stannite Cu2CdGeSe4 (I-42m), -3% biaxial strain in the (100) plane by r²SCAN0 → calculated band gap 1.71 eV [experiment: unstrained Cu2CdGeSe4 (I-42m): band gap 1.14 eV (powder, external quantum efficiency edge)]
NbWCu2Al4 (C222), P-4m2 order by PET-OMAD-S (machine-learned potential) → volume 14.4 Å³/atom
lakargiite (CaZrO$_{3}$), under uniaxial strain of +1.6% in the [010] direction by hybrid DFT (HSE06) → onset of strong absorption (10 per μm) 5.898 eV, reflectance at 589 nm 11.28 %, refractive index at 589 nm 2.011, extinction coefficient at 589 nm 0.000, refractive index at 193 nm 2.807, extinction coefficient at 193 nm 0.475 [experiment: unstrained CaZrO3 (orthorhombic perovskite, Pnma): refractive index 2.05 (at 589 nm, least principal value)]
intermetallic Zr$_{6}$PdBi$_{2}$ (P-62m) by LAK → calculated band gap 0.00 eV